We ran r2SCAN on SrTiCl6 in R-3m (remark: without LO-TO splitting) and found that its top zone-centre optical mode is 337 cm⁻¹.

We ran HSE06 on CdInAsS in R3m, No. 160 (uniaxial [0001] strain of +0.75%) and found that its average transverse strain is -0.188 %.

We ran optB88-vdW on TiTaCr<sub>4</sub> in F-43m, No. 216 and found that its enthalpy of formation is -0.1 eV atom⁻¹.

We ran TASK on CaLaAgSe<sub>3</sub> in P2<sub>1</sub>/m, No. 11 and found that its reciprocal of the direction-averaged inverse hole effective mass is 0.867 m₀.

We ran r2SCAN on Rb<sub>2</sub>YScSe<sub>4</sub> in P2/m, No. 10 (uniaxial [001] strain of -1.2%) and found that its a is 7.168 Å, its b lattice parameter is 4.131 Å, its lattice parameter c is 8.170 Å, its volumetric mass density is 4.443 g cm⁻³, its average nearest-neighbour interatomic distance is 2.934 Å and its shortest bond length from Sc to its first coordination sphere is 2.763 Å.

We ran PBEsol on Sc<sub>4</sub>InAlN<sub>6</sub> in Amm2, No. 38 and found that its average electron effective mass is 0.31 m₀.

We ran vdW-DF-cx on Ca<sub>2</sub>MgNi<sub>2</sub> in Immm, No. 71 and found that its enthalpy of formation is -0.2 eV atom⁻¹.

We ran LAK on GaAl<sub>3</sub>As<sub>2</sub>Bi<sub>2</sub> in P3m1, No. 156 and found that its electronic DOS in a window of about ±0.2 eV centered on the Fermi energy is 0.035 states/eV per atom.

When PNO in Cc, No. 9 is calculated with HSE06, the volume is 13 Å³/atom.

We ran HSE06 on PbTiF<sub>6</sub> in Fm-3m, No. 225 and found that its calculated minimum vertical band gap is 5.414 eV.

We ran HSE06 on La<sub>2</sub>CuAg in R3m, No. 160 and found that its calculated band gap E<sub>g</sub> is 0.0 eV.

When YGaF6 in Fm-3m (-1% biaxial strain in the (001) plane) is calculated with r2SCAN, the frequency of the lowest Γ-point optical mode (negative values denote imaginary frequencies) is -69.87 cm⁻¹, the mean high-frequency relative permittivity is 1.969, the isotropically averaged refractive index n(λ → ∞) is 1.403 and the optical birefringence (extraordinary minus ordinary) is 0.001.

When TiVRu2Si4 in P4/mmm is calculated with HSE06, the enthalpy of formation is -0.5 eV atom⁻¹.

Experiment gives unstrained AgAlO2 (P63/mmc) a = 2.896, c = 12.219 Å (structure determination). We ran r2SCAN on 2H delafossite AgAlO<sub>2</sub> (ε<sub>biax</sub> = -1% in the (0001) plane) and found that its a is 2.851 Å, its lattice parameter c is 12.29 Å, its volumetric mass density is 6.409 g cm⁻³, its average nearest-neighbour interatomic distance is 1.957 Å, its shortest bond length from O to its first coordination sphere is 1.906 Å and its maximum first-shell O–neighbour separation r<sub>max</sub> is 2.111 Å.

When ordered CaS<sub>0.5</sub>Se<sub>0.5</sub> in R3m, No. 160 is calculated with vdW-DF3-opt1, the calculated band gap E<sub>g</sub> is 2.1 eV.

We ran r2SCAN on Ru<sub>2</sub>Ge in Immm, No. 71 and found that its volume is 14 Å³/atom.

Measurements on BaZnO2 (P3121) at ambient pressure find a volume of 16.84 Å³/atom (diffraction). When BaZnO<sub>2</sub> in R-3m, No. 166 (at 2 GPa) is calculated with PET-OMAD-S (machine-learned potential), the volume is 21 Å³/atom.

We ran HISS on Y<sub>3</sub>N<sub>2</sub> in R-3m, No. 166 (keeping the Sc<sub>3</sub>N<sub>2</sub> lattice) and found that its calculated band gap E<sub>g</sub> is 0.0 eV.

We ran r2SCAN on CaHgZnS<sub>3</sub> in P3m1, No. 156 and found that its volume is 25 Å³/atom.

When ordered In<sub>0.6</sub>Ga<sub>0.4</sub>Bi in R3m, No. 160 (keeping the In<sub>3</sub>Ga<sub>2</sub>Sb<sub>5</sub> lattice) is calculated with r2SCAN, the average nearest-neighbour interatomic distance is 2.746 Å and the mean distance between the bismuth site and the 4 closest atoms is 2.771 Å.

When CaAg<sub>2</sub>In in P4/mmm, No. 123 is calculated with r2SCAN (remark: without LO-TO splitting), the top zone-centre optical mode is 197 cm⁻¹.

When IrLiSe2 in R-3m, rhombohedral is calculated with HSE06, the calculated minimum vertical band gap is 1.913 eV, the reciprocal of the direction-averaged inverse hole effective mass is 1.166 m₀, the Voigt–Reuss–Hill shear modulus is 27.05 GPa, the Hill-averaged Young's modulus is 70.92 GPa, the C<sub>11</sub> is 161.1 GPa and the C<sub>12</sub> is 60.29 GPa.

When In4NSbPAs in Cm (+1.5% uniaxial strain along [010]) is calculated with PET-OMat-S+D3(BJ) (machine-learned potential) (remark: without LO-TO splitting), the top zone-centre optical mode is 481 cm⁻¹.

When TaVPt<sub>2</sub>Al<sub>2</sub> in P-4m2, No. 115 is calculated with PET-OMat-S (machine-learned potential), the highest phonon frequency at q = 0 for the cell used in the calculation is 332.5 cm⁻¹ and the mixing energy relative to TaPtAl and VPtAl in the F-43m structure is 6.814 meV atom⁻¹.

When VRh<sub>2</sub>Pd in P4/mmm, No. 123 is calculated with HSEsol, the average Fermi velocity is 3.969 10⁵ m/s.

When CsMg<sub>4</sub>PAs<sub>2</sub> in P4/mmm, No. 123 (ε<sub>biax</sub> = +2% in the (100) plane) is calculated with r2SCAN, the volume is 27 Å³/atom.

When CoCuSn<sub>2</sub> in P-3m1, No. 164 is calculated with r2SCAN, the a is 4.003 Å, the lattice parameter c is 5.066 Å, the volumetric mass density is 8.502 g cm⁻³, the average nearest-neighbour interatomic distance is 2.557 Å and the mean nearest-neighbour (NN) distance of cobalt for a coordination number of 8 is 2.569 Å.

When Ga<sub>3</sub>NPAs in Imm2, No. 44 is calculated with LDA (remark: doubtful: it includes the strain energy of another functional's geometry), the enthalpy of formation is -0.3 eV atom⁻¹.

When LiScNiSi in F-43m, No. 216 (ε<sub>biax</sub> = +2.4% in the (001) plane) is calculated with rev-vdW-DF2, the volume is 14 Å³/atom.

We ran r2SCAN on GaAl<sub>3</sub>PAs<sub>3</sub> in Cm, No. 8 and found that its shortest bond length from P to its first coordination sphere is 2.380 Å and its maximum first-shell P–neighbour separation r<sub>max</sub> is 2.400 Å.

We ran r2SCAN+SOC on LuInC3N6 in R3 and found that its average electron effective mass is 0.71 m₀.

When Cs2KZrOH5 in I4mm is calculated with MACE-MPA-0 (machine-learned potential), the volume is 21 Å³/atom.